HSE06+D3 run on triclinic C6H12N2O4 (No. 2), external pressure of 4 GPa finished: lattice constant a = 4.812 Å, lattice constant b = 5.388 Å, lattice constant c = 6.800 Å, density = 1.722 g/cm³, mean distance to the nearest neighbour = 1.111 Å, shortest distance from N to its first shell of neighbours = 1.025 Å [experiment: C6H12N2O4 (P-1): a = 5.068, b = 5.592, c = 7.247 Å (single crystal, 120 K, single-crystal X-ray diffraction, on the paper's own axes)]
HSE06 run on hexagonal AgAuCs6O2 (No. 187) finished: lattice constant a = 8.218 Å, lattice constant c = 7.245 Å, density = 4.445 g/cm³, mean distance to the nearest neighbour = 3.083 Å
r2SCAN run on TiRuFeGe (F-43m) finished: lattice constant a = 5.912 Å, density = 8.915 g/cm³, mean distance to the nearest neighbour = 2.560 Å
r2SCAN run on Ni3AgCuGa3 (Pmm2) finished: lattice constant a = 2.734 Å, lattice constant b = 7.364 Å, lattice constant c = 5.163 Å, density = 8.890 g/cm³, mean distance to the nearest neighbour = 2.456 Å, shortest distance from Ga to its first shell of neighbours = 2.432 Å
r2SCAN run on infinite-layer SrCuO2 (P4/mmm), -1.5% uniaxial strain along [001] finished: lattice constant a = 3.914 Å, lattice constant c = 3.397 Å, density = 5.846 g/cm³, mean distance to the nearest neighbour = 2.115 Å, shortest distance from O to its first shell of neighbours = 1.957 Å, longest distance from O to its first shell of neighbours = 1.957 Å [experiment: SrCuO2 (P4/mmm): a = 3.925 Å (synthesised at high pressure and temperature); unstrained SrCuO2 (Cmcm): density 5.32 g/cm³ (single crystal, X-ray density)]
PBEsol run on orthorhombic ordered SrMn2Si1.5Ge0.5 (No. 38), external pressure of 6 GPa finished: lattice constant a = 5.549 Å, lattice constant b = 5.547 Å, lattice constant c = 10.51 Å, density = 5.663 g/cm³, mean distance to the nearest neighbour = 2.477 Å, shortest distance from Si to its first shell of neighbours = 2.317 Å
rVV10 run on monoclinic Cl2Cr (No. 4) finished: lattice constant a = 3.413 Å, lattice constant b = 11.49 Å, lattice constant c = 3.840 Å, density = 2.994 g/cm³, mean distance to the nearest neighbour = 2.385 Å, β of the conventional cell = 115.1 ° [experiment: Cl2Cr (Pnnm): density 2.88 g/cm³ (298 K)]
r2SCAN run on monoclinic AsBa2GaSn (No. 11) finished: lattice constant a = 7.994 Å, lattice constant b = 4.630 Å, lattice constant c = 10.22 Å, density = 4.949 g/cm³, mean distance to the nearest neighbour = 2.778 Å, β of the conventional cell = 107.4 °
r2SCAN run on VMnFeMg (F-43m) (remark: doubtful) finished: lattice constant a = 6.198 Å, density = 5.190 g/cm³, mean distance to the nearest neighbour = 2.684 Å
r2SCAN run on B19 TiPd (Pmma), -1.2% uniaxial strain along [100] finished: lattice constant a = 4.505 Å, lattice constant b = 2.789 Å, lattice constant c = 4.900 Å, density = 8.323 g/cm³, mean distance to the nearest neighbour = 2.703 Å, shortest distance from Ti to its first shell of neighbours = 2.703 Å [experiment: TiPd (Pmma): a = 4.56 Å (powder, X-ray diffraction, on the paper's own axes)]
rVV10 run on W2VSe4Te2 (P3m1) finished: lattice constant a = 3.424 Å, lattice constant c = 20.78 Å, density = 7.788 g/cm³, mean distance to the nearest neighbour = 2.625 Å, shortest distance from V to its first shell of neighbours = 2.697 Å, longest distance from V to its first shell of neighbours = 2.699 Å
r2SCAN run on rhombohedral ordered Hg0.2Zn0.8S0.4Te0.6 (No. 160) finished: lattice constant a = 4.179 Å, lattice constant c = 51.72 Å, density = 5.789 g/cm³, mean distance to the nearest neighbour = 2.488 Å, shortest distance from Hg to its first shell of neighbours = 2.758 Å, longest distance from Hg to its first shell of neighbours = 2.769 Å
r2SCAN run on SnGe4 (R-3m) finished: lattice constant a = 4.126 Å, lattice constant c = 51.38 Å, density = 5.384 g/cm³, mean distance to the nearest neighbour = 2.511 Å
HSE06 run on BaTlO6I (P312) finished: lattice constant a = 5.550 Å, lattice constant c = 5.603 Å, density = 6.273 g/cm³, mean distance to the nearest neighbour = 2.010 Å
HSE06+D3 run on hexagonal ordered GaSe0.75S0.25 (No. 186), external pressure of 1.5 GPa finished: lattice constant a = 3.686 Å, lattice constant c = 31.26 Å, density = 4.947 g/cm³, mean distance to the nearest neighbour = 2.412 Å, shortest distance from Ga to its first shell of neighbours = 2.354 Å, longest distance from Ga to its first shell of neighbours = 2.437 Å
r2SCAN run on CoPtNi2Si5 (Imm2) finished: lattice constant a = 3.778 Å, lattice constant b = 3.787 Å, lattice constant c = 16.71 Å, density = 7.107 g/cm³, mean distance to the nearest neighbour = 2.298 Å, shortest distance from Pt to its first shell of neighbours = 2.484 Å